Computed values

| Formula | Symmetry | System | expt. | Method | Remark | Result |
|---|---|---|---|---|---|---|
| NiPtCu3 | Imm2 | - | - | r2SCAN+rVV10 | doubtful: it includes the strain energy of another functional's geometry | ΔEf 0.0 eV atom⁻¹ |
| YLuFe2In4 | Amm2 | - | - | r²SCAN | - | ΔEf -0.2 eV atom⁻¹ |
| Sn8GaN4 | I4/m | - | - | MACE-MPA-0 (machine-learned potential) | - | ΔEf 0.2 eV atom⁻¹ |
| Y5LiIn4 | P4/mmm | - | - | rMS-RPBEl | - | DOS near EF (about ±0.2 eV) 0.705 states/eV per atom |
| Ga2Al3P5 | R3m | - | - | HSE06 | - | calculated lowest direct bandgap 2.920 eV |
| MgSnCl6 | R-3 | - | - | DD-PBE0 | - | calculated lowest direct bandgap 4.610 eV |
| Cs2FeSe2O6 | R-3m | - | - | HSE06 | doubtful: it includes the strain energy of another functional's geometry | ΔEf -1.3 eV atom⁻¹ |
| URhIn | P-62m | +1.5% (0001) biaxial strain, out-of-plane dimension fixed | - | PBEsol+SOC | - | net magnetic moment μ 0.5 Bohr magnetons per atom |
| Li2InAlSSe3 | P1 | - | - | PBE0 | - | energy at which optical absorption first reaches 10 per micrometre 4.538 eV; R at 589 nm 14.16 %; real part of the complex refractive index at 589 nm 2.207; extinction coefficient κ (λ = 589 nm) 0.000; real part of the complex refractive index at 193 nm 2.615; extinction coefficient κ (λ = 193 nm) 0.987 |
| Li2BeSiTe4 | P1 | - | - | PBEsol+D3 | - | reciprocal of the direction-averaged inverse hole effective mass 0.608 m₀ |
| CdMg3Se4 | Pmm2 | - | - | HLE17 | - | energy at which optical absorption first reaches 10 per micrometre 3.788 eV; R at 589 nm 13.79 %; real part of the complex refractive index at 589 nm 2.181; extinction coefficient κ (λ = 589 nm) 0.000; real part of the complex refractive index at 193 nm 2.664; extinction coefficient κ (λ = 193 nm) 1.541 |
| Ag12NiIn3 | P4/mmm | - | - | LDA | - | DOS near EF (about ±0.4 eV) 0.377 states/eV per atom |
| MgPb3Se2Te2 | Cmm2 | - | - | PBEsol+U | - | effective mass of electrons 0.13 m₀ |
| Lu2ScAlO6 | C2/m | - | - | HSE06 | - | effective mass of electrons 0.54 m₀ |
| ZnPbSn4N2 | P-6m2 | - | - | optB88-vdW | - | ΔEf 0.3 eV atom⁻¹ |
| C7H6ClN3O4S2 | P1 | +1% biaxial strain in the (001) plane | C7H6ClN3O4S2 (P1): a = 4.875, b = 6.401, c = 8.98 Å (single crystal, 293 K, single-crystal X-ray diffraction, on the paper's own axes) | HSE06+D3 | - | lattice parameter a 4.917 Å; unit-cell edge length b 6.422 Å; c 8.845 Å; crystallographic density Dx 1.862 g cm⁻³; average nearest-neighbor distance 1.245 Å; min. O–1NN distance 1.419 Å |
| BeCuGaSe3 | Cc | -0.5% (001) biaxial strain | - | r²SCAN | - | average volume per atom 20 Å³/atom |
| Sr4TiCoO8 | Cmmm | - | - | MACE-MPA-0 (machine-learned potential) | - | average volume per atom 14 Å³/atom |
| HMnOI | Pmc21 | -3% (010) biaxial strain, out-of-plane dimension fixed | - | PBEsol | - | reciprocal of the direction-averaged inverse hole effective mass 0.489 m₀; largest local spin magnetic moment μ_spin 4.331 μ_B; strain energy per atom 10.95 meV/atom; average in-plane normal stress (+ tensile, − compressive) -3.748 GPa |
| Ga7AlP4As4 | R3m | - | - | BEEF-vdW | doubtful: it includes the strain energy of another functional's geometry | ΔEf -0.4 eV atom⁻¹ |
| Au | Fm-3m | -1.5% (111) biaxial strain | unstrained Au (Fm-3m): refractive index 1.45 (at 400 nm) | AM05 | - | R at 589 nm 54.38 %; real part of the complex refractive index at 589 nm 1.344; extinction coefficient κ (λ = 589 nm) 2.508; real part of the complex refractive index at 193 nm 1.898; extinction coefficient κ (λ = 193 nm) 1.362 |
| Mg3MnO4 | Pmmm | -0.8% (010) biaxial strain | - | LDA | - | net magnetic moment μ 0.0 Bohr magnetons per atom |
| ZrSb2O6F2 | P-3m1 | - | - | r2SCAN+D3(BJ) | doubtful | average nearest-neighbor distance 1.876 Å; mean bond length between the Sb site and its 4 nearest neighbours 1.860 Å |
| YFeB | P4/nmm | under 8 GPa pressure | - | vdW-DF-cx | - | DOS near EF (about ±0.2 eV) 0.973 states/eV per atom; DOS spin polarization near EF -6.63 %; largest local spin magnetic moment μ_spin 0.359 μ_B |